DFT results

Task: estimate the r2SCAN+rVV10 shifted to the HSE06 gap result for C8H10N8O4Zn2 (space group C2/c).
Answer: RI (long-wavelength limit) 1.57, electronic dielectric constant 2.45, n(589 nm) 1.59, Δn(λ → ∞) 0.142, birefringence at 589 nm 0.151 and ν_d 40

Q: What does r2SCAN shifted to the HSE06 gap give for Ca2 La1 O6 Ru1 (space group Pc)?
A: The RI (long-wavelength limit) is 2.20, the electronic dielectric constant is 4.82, the n(589 nm) is 2.31, the Δn(λ → ∞) is 0.047, the birefringence at 589 nm is 0.066 and the ν_d is 11.

Q: What does r2SCAN+U shifted to the HSE06 gap give for Na2TlFeF6 (space group R3)?
A: The RI (long-wavelength limit) is 1.58, the electronic dielectric constant is 2.50, the n(589 nm) is 1.61, the Δn(λ → ∞) is 0.003, the birefringence at 589 nm is 0.001 and the ν_d is 31.

Q: What does r2SCAN shifted to the HSE06 gap give for Ba1 Cs2 O4 (space group I-42d)?
A: The RI (long-wavelength limit) is 1.73, the electronic dielectric constant is 2.99, the n(589 nm) is 1.76, the Δn(λ → ∞) is 0.067, the birefringence at 589 nm is 0.067 and the ν_d is 35.

Measurements on O3 Si1 Zn1 (amorphous) find a refractive index of 1.65 (at 589 nm).
Task: estimate the r2SCAN shifted to the HSE06 gap result for O3 Si1 Zn1 (space group Pbca).
Answer: RI (long-wavelength limit) 1.69, electronic dielectric constant 2.87, n(589 nm) 1.71, Δn(λ → ∞) 0.025, birefringence at 589 nm 0.026 and ν_d 67

Q: What does r2SCAN shifted to the HSE06 gap give for Ca1 N2 Th1 (space group I41/amd)?
A: The RI (long-wavelength limit) is 2.54, the electronic dielectric constant is 6.47, the n(589 nm) is 2.78, the Δn(λ → ∞) is 0.013, the birefringence at 589 nm is 0.049 and the direct optical absorption onset E_onset at 1 μm⁻¹ is 2.40 eV.

Task: estimate the r2SCAN+rVV10 shifted to the HSE06 gap result for Ba1 Bi2 Te4 (space group Cmcm).
Answer: RI (long-wavelength limit) 4.07, electronic dielectric constant 16.6, n(589 nm) 5.52, Δn(λ → ∞) 0.439, birefringence at 589 nm 0.393 and direct optical absorption onset E_onset at 1 μm⁻¹ 1.17 eV

Task: estimate the r2SCAN shifted to the HSE06 gap result for Cs1 F6 Hf1 Na1 (space group P-31c).
Answer: RI (long-wavelength limit) 1.39, electronic dielectric constant 1.94, n(589 nm) 1.40, Δn(λ → ∞) 0.002, birefringence at 589 nm 0.002 and ν_d 86

Q: What does r2SCAN+rVV10 shifted to the HSE06 gap give for C12H22BN (space group P21)?
A: The RI (long-wavelength limit) is 1.64, the electronic dielectric constant is 2.69, the n(589 nm) is 1.66, the Δn(λ → ∞) is 0.016, the birefringence at 589 nm is 0.017 and the ν_d is 68.

Task: estimate the r2SCAN shifted to the HSE06 gap result for K2Tl(HF2)F4 (space group P-1).
Answer: RI (long-wavelength limit) 1.50, electronic dielectric constant 2.26, n(589 nm) 1.52, Δn(λ → ∞) 0.069, birefringence at 589 nm 0.074 and ν_d 46

Measurements on Cs2PtBr6 (Fm-3m) find a refractive index of 1.972 (powder, at 589 nm, grain immersion in white light).
Task: estimate the r2SCAN+rVV10 shifted to the HSE06 gap result for vacancy-ordered double perovskite Cs2PtBr6 (space group Fm-3m).
Answer: RI (long-wavelength limit) 2.08, electronic dielectric constant 4.33, n(589 nm) 2.24, direct optical absorption onset E_onset at 1 μm⁻¹ 2.84 eV, calculated absorption onset relative to the band gap 0.58 eV and direct optical absorption onset E_onset at 10 μm⁻¹ 2.98 eV

Q: What does r2SCAN+U shifted to the HSE06 gap give for Nb1 O4 Ti1 (space group I41md)?
A: The RI (long-wavelength limit) is 2.45, the electronic dielectric constant is 5.99, the n(589 nm) is 3.05, the Δn(λ → ∞) is 0.293, the birefringence at 589 nm is 1.281 and the direct optical absorption onset E_onset at 1 μm⁻¹ is 1.73 eV.

Task: estimate the r2SCAN shifted to the HSE06 gap result for Al1 Ba1 F1 O4 Sr2 (space group I4/mcm).
Answer: RI (long-wavelength limit) 1.78, electronic dielectric constant 3.16, n(589 nm) 1.80, Δn(λ → ∞) 0.016, birefringence at 589 nm 0.018 and ν_d 53

Task: estimate the r2SCAN+rVV10 shifted to the HSE06 gap result for Tl3Er2YSe6 (space group C2/m).
Answer: RI (long-wavelength limit) 2.73, electronic dielectric constant 7.44, n(589 nm) 2.97, Δn(λ → ∞) 0.108, birefringence at 589 nm 0.140 and direct optical absorption onset E_onset at 1 μm⁻¹ 2.95 eV

Q: What does r2SCAN+rVV10 shifted to the HSE06 gap give for Cl2 Gd2 Ge1 (space group P-3m1)?
A: The RI (long-wavelength limit) is 3.47, the electronic dielectric constant is 12.0, the n(589 nm) is 2.48, the Δn(λ → ∞) is 1.081, the birefringence at 589 nm is 1.234 and the direct optical absorption onset E_onset at 1 μm⁻¹ is 0.81 eV.

Task: estimate the r2SCAN shifted to the HSE06 gap result for Au1 Cu1 S1 Se3 (space group P21/m).
Answer: RI (long-wavelength limit) 3.79, electronic dielectric constant 14.4, n(589 nm) 3.96, Δn(λ → ∞) 0.757, birefringence at 589 nm 1.000 and direct optical absorption onset E_onset at 1 μm⁻¹ 1.27 eV

Q: What does r2SCAN+U shifted to the HSE06 gap give for Mg1 O6 Si2 V1 (space group C2/c)?
A: The RI (long-wavelength limit) is 1.70, the electronic dielectric constant is 2.88, the n(589 nm) is 1.71, the Δn(λ → ∞) is 0.033, the birefringence at 589 nm is 0.035 and the ν_d is 57.

Q: What does r2SCAN+rVV10 shifted to the HSE06 gap give for Be1 H1 N1 (space group P4/nmm)?
A: The RI (long-wavelength limit) is 1.77, the electronic dielectric constant is 3.14, the n(589 nm) is 1.79, the Δn(λ → ∞) is 0.044, the birefringence at 589 nm is 0.050 and the ν_d is 57.

Q: What does r2SCAN shifted to the HSE06 gap give for Np1 O6 Rb2 (space group Immm)?
A: The RI (long-wavelength limit) is 1.75, the electronic dielectric constant is 3.08, the n(589 nm) is 1.80, the Δn(λ → ∞) is 0.226, the birefringence at 589 nm is 0.228 and the direct optical absorption onset E_onset at 1 μm⁻¹ is 2.62 eV.

Q: What does r2SCAN+U shifted to the HSE06 gap give for Co3 Na3 Ni1 O8 (space group R-3m)?
A: The RI (long-wavelength limit) is 2.30, the electronic dielectric constant is 5.27, the n(589 nm) is 2.48, the Δn(λ → ∞) is 0.360, the birefringence at 589 nm is 0.450 and the direct optical absorption onset E_onset at 1 μm⁻¹ is 2.66 eV.

Task: estimate the r2SCAN+rVV10 shifted to the HSE06 gap result for CsBa2I5 (space group Immm).
Answer: RI (long-wavelength limit) 1.88, electronic dielectric constant 3.54, n(589 nm) 1.93, Δn(λ → ∞) 0.042, birefringence at 589 nm 0.049 and ν_d 24

Q: What does r2SCAN+U shifted to the HSE06 gap give for F4 Mn1 Sr1 (space group Cmc21)?
A: The RI (long-wavelength limit) is 1.48, the electronic dielectric constant is 2.20, the n(589 nm) is 1.49, the Δn(λ → ∞) is 0.017, the birefringence at 589 nm is 0.017 and the ν_d is 79.

Task: estimate the r2SCAN+rVV10 shifted to the HSE06 gap result for Ge1 Pa1 Se3 (space group Pmc21).
Answer: RI (long-wavelength limit) 3.50, electronic dielectric constant 12.2, n(589 nm) 3.23, Δn(λ → ∞) 0.738, birefringence at 589 nm 0.250 and direct optical absorption onset E_onset at 1 μm⁻¹ 0.59 eV

Task: estimate the r2SCAN shifted to the HSE06 gap result for K2Sn(BO3)2 (space group R-3m).
Answer: RI (long-wavelength limit) 1.65, electronic dielectric constant 2.74, n(589 nm) 1.67, Δn(λ → ∞) 0.056, birefringence at 589 nm 0.060 and ν_d 63